Computed values

1. TiMoSi₂(010) [No. 187], 7.3 Å slab: GGA-PBEsol work function 3.82 eV
2. WSSe [Cm]: MACE-MPA-0+D3(BJ) (machine-learned potential) volume 19.0 Å³ per atom
3. famatinite (Cu₃SbS₄): DFT-LDA density of states within about 0.4 eV of the Fermi level 0.303 states/eV per atom
4. Zn₃Al₂S₆ [No. 146], N(S) center (site 3 of 4), 1-in-18 replacement: r²SCAN calculated widest gap near the Fermi level 1.832 eV, calculated gap between filled and empty levels 1.832 eV
5. SrCu₂As₂ [No. 164], S(As) center, S doping level: 16.7%: r²SCAN density of states within about 0.4 eV of the Fermi level 0.605 states/eV per atom
6. In₄TeSe₂S [No. 156]: MACE-MPA-0+D3(BJ) (machine-learned potential) elastic constant C44 5.16 GPa
7. Cd₅Zn₂S₇ [No. 160], As(S) center (site 2 of 7), As doping level: 4.76%: GGA-PBEsol lattice constant a 4.012 Å, lattice constant c 70.11 Å, mean distance from the doped site to its 4 nearest neighbours 2.567 Å, change in volume per atom 0.470 %
8. tetragonal BaTiO₃ [No. 99]: r2SCAN+rVV10 volume 12.8 Å³ per atom [measured: volume 12.85 Å³/atom (diffraction)]
9. ScGa₂AlO₆ [No. 146], Ge(Al) center, 1-in-4 replacement: GGA-PBE (remark: doubtful: it includes the strain energy of another functional's geometry) substitution energy 5.61 eV
10. Au3Bi [Pmmn], (100) surface, 4.6 Å film: GGA-PBE calculated band gap 0.00 eV
11. Hf, thin film exposing the (10-10) face, ca. 11 Å thick: GGA-PBE density of states within about 0.2 eV of the Fermi level 1.259 states/eV per atom
12. Li₂AuAlAs₂ [No. 160]: GGA-PBEsol lattice constant a 4.267 Å, lattice constant c 20.77 Å, density 5.896 g/cm³, mean distance to the nearest neighbour 2.505 Å, shortest distance between two atoms 2.410 Å